Computed values

SmPO4 (P21/c); HSEsol (remark: 4f levels left out); calculated band gap E$_{g}$ 7.62 eV
rock-salt DyAs; PBE0 (remark: 4f levels left out); calculated band gap E$_{g}$ 0.00 eV
Ca$_{5}$B$_{3}$O$_{9}$F (Cm, monoclinic); PBEsol; calculated band gap E$_{g}$ 4.28 eV
orthorhombic Ca$_{2}$Ge, single point on the r2SCAN geometry; QSGW with the vertex; calculated band gap E$_{g}$ 0.94 eV
spinel Cr$_{2}$HgS$_{4}$, single point on the r2SCAN geometry; TASK; calculated band gap E$_{g}$ 0.73 eV [observed: optical gap = 1.4 eV (optical absorption edge)]
witherite (BaCO$_{3}$); r2SCANh; calculated band gap E$_{g}$ 5.95 eV
double perovskite AgTlCs$_{2}$Br$_{6}$; r2SCAN+D3; calculated band gap E$_{g}$ 0.00 eV [observed: band gap = 0.95 eV (double perovskite, direct, parity-forbidden transition)]
Tl2S (R3), on the r2SCAN+rVV10 structure; G₀W₀@HSE06; calculated band gap E$_{g}$ 1.64 eV [observed: band gap = 1.12 eV (anti-CdI2-type superstructure, optical absorption)]
zinc-blende CdSe (F-43m); HSE06+D3; calculated band gap E$_{g}$ 1.58 eV [observed: band gap = 1.67 eV (zincblende)]
Cs2Ag2TiS4 (P42/mcm), on the r2SCAN+rVV10 structure; LC-ωPBE; calculated band gap E$_{g}$ 6.88 eV [observed: band gap = 2.44 eV (optical absorption)]
cubic perovskite ZrCaO$_{3}$; LAK; calculated band gap E$_{g}$ 3.99 eV
stannite SnCoCu$_{2}$S$_{4}$; revPBE; calculated band gap E$_{g}$ 0.21 eV
Th$_{2}$Se$_{5}$ (Pbcn, orthorhombic); HSE06, corrected for spin-orbit coupling; calculated band gap E$_{g}$ 1.48 eV
BeAl6O10 (P21/c); PBEsol; calculated band gap E$_{g}$ 5.33 eV
Sn2P2Se6 (P21/c); r2SCANh; calculated band gap E$_{g}$ 2.04 eV [observed: band gap = 1.73 eV (single crystal)]
spinel ZnGa2O4 (Fd-3m), on the r2SCAN structure; an optimally tuned hybrid with spin-orbit coupling; calculated band gap E$_{g}$ 5.21 eV
KYTe$_{2}$O$_{6}$ (Pnma, orthorhombic), single point on the r2SCAN geometry; HSE06 with spin-orbit coupling; calculated band gap E$_{g}$ 4.23 eV
Na2ZnSn2S6 (Fdd2), on the r2SCAN+rVV10 structure; G₀W₀@PBE; calculated band gap E$_{g}$ 3.17 eV [observed: band gap = 2.71 eV (orthorhombic)]
SnPtHf (F$\bar{4}$3m, cubic); r2SCAN, corrected for spin-orbit coupling; calculated band gap E$_{g}$ 0.94 eV
monoclinic GeP; B3LYP (remark: it relaxed far from the starting structure); calculated band gap E$_{g}$ 2.59 eV [observed: band gap = 0.9 eV]
BiVO$_{8}$Se$_{2}$ (P2$_{1}$/c, monoclinic); LDA; calculated band gap E$_{g}$ 1.93 eV
GdNO$_{5}$H$_{2}$ (P2$_{1}$, monoclinic), using the r2SCAN-rVV10 relaxed structure; LAK; calculated band gap E$_{g}$ 4.21 eV
EuKGeS$_{4}$ (P2$_{1}$, monoclinic); PBEsol; calculated band gap E$_{g}$ 0.00 eV [observed: band gap = 1.71 eV (monoclinic)]
rock-salt PbSe; B3LYP; calculated band gap E$_{g}$ 1.44 eV [observed: band gap = 0.26 eV (295 K, optical absorption edge)]